At the DFT-r2SCAN level, BaSrPt (F-43m) shows a ratio of the second-greatest to the greatest of the three principal plasma energies of 1, a mean ε2 of the transitions between bands from 800 to 2500 nm of 29.7, a mean absorption of a small sphere in water from 700 to 1350 nm of 5.6 μm² per μm³ and a mean absorption of a small sphere in water from 400 to 700 nm of 35.2 μm² per μm³. According to DFT-r2SCAN, filled skutterudite ThFe₄P₁₂ has a bulk modulus of 171 GPa. According to r2SCAN+rVV10, from the Fermi surface, orthorhombic B1 C1 Mo1 Ti1 (Cmcm) has a mean plasma frequency of 4.59 eV. According to DFT-r2SCAN, orthorhombic Nb1 P1 Y1 (Pnma) has a calculated band gap of 0.00 eV. According to DFT-r2SCAN, orthorhombic F1 H1 (Cmc2₁) has a formation energy of -1.63 eV/atom. At the DFT-PBEsol level, CaLu3Pd4 (Im-3m) shows a formation energy of -0.83 eV/atom. According to PBEsol, Reuss's bound at 300 K, ScPdSn (P-62c) has a Reuss bulk modulus at 300 K by PBEsol of 108.9 GPa. At the r2SCAN+rVV10 level, trigonal Mg3 N1 Zr1 (P3m1) shows a net magnetic moment of 0.00 μB/atom. According to r2SCAN+rVV10, rhombohedral Ge1 Pb3 Se5 Sr1 (R3m) has a hole mass in the heaviest direction of 1.61 mₑ, a holes' distance to the next band at their edge of 0.69 eV, an electrons' least distance to the next band, among the states near their edge of 0.67 eV, a holes' least distance to the next band, among the states near their edge of 0.46 eV and a greatest mass of either carrier in any direction of 1.61 mₑ. According to DFT-HSE06, Pt3Sn2Se6 (P3m1) has a calculated least direct gap of 0.97 eV, a density of 7.90 g/cm³ and an energy above competing phases of 24 meV/atom. In the lab, O3 Pb1 Ti1 (P4mm) shows a volume of 12.63 Å³/atom (diffraction). At the DFT-HSE06 level, orthorhombic O3 Pb1 Ti1 (Amm2) shows a volume of 12.6 Å³/atom. Measurements on Cu1 Rb1 Se4 Sm2 (Cmcm) find a volume of 27.01 Å³/atom (diffraction). At the DFT-r2SCAN level, orthorhombic Cu1 Rb1 Se4 Sm2 (Cmcm) shows a volume of 27.5 Å³/atom.